Calculated properties

When Mn2RhAu [I4/mmm] is calculated with r²SCAN, the largest atom-resolved magnetic moment is 4.05 μB, the μ0M is 0.00 T, the magnitude of the spin polarisation P at the Fermi energy is 0.0 % and the min(E_non-FM) − EFM is -172 meV per magnetic atom. In the lab, ScPO4 (I41/amd) shows a density of 3.71 g/cm³ (pretulite, calculated from X-ray cell). When zircon-type ScPO4 [I41/amd] is calculated with PBE, the theoretical density is 3.58 g/cm^3, the E_hull (compound itself excluded from the hull) is -109 meV/atom and the cohesive energy Ec is 6.22 eV atom⁻¹. When PdPtB [Fdd2] is calculated with r²SCAN, the modulus of rigidity (G) is 51.9 GPa and the elastic modulus is 145 GPa. Experimentally, NdRh3B (Pm-3m) has a saturation moment per atom of 0.46 μB (polycrystal, magnetization at 2 K in 120 kOe). When NdRh3B [Pm-3m] is calculated with r²SCAN (remark: 4f moments left out; the magnetic order is undecided), the largest atom-resolved magnetic moment is 0.23 μB, the μ0M is 0.10 T, the magnitude of the spin polarisation P at the Fermi energy is 18 % and the min(E_non-FM) − EFM is 3 meV per magnetic atom. When Ra3Ho4O9 [R32] is calculated with r²SCAN, the theoretical density is 8.91 g/cm^3 and the E_hull (compound itself excluded from the hull) is -29 meV/atom. When NaBa2TcO6 [Fm-3m] is calculated with r²SCAN, the formation energy is -2.36 eV atom⁻¹. We ran r2SCAN+rVV10 on WNBr3 [P21/m] and found that its theoretical density is 5.17 g/cm^3 and its cohesive energy Ec is 4.07 eV atom⁻¹. We ran r2SCAN+rVV10 on LuO(OH) [Pmn21] and found that its cell volume per atom is 10.8 Å³ per atom.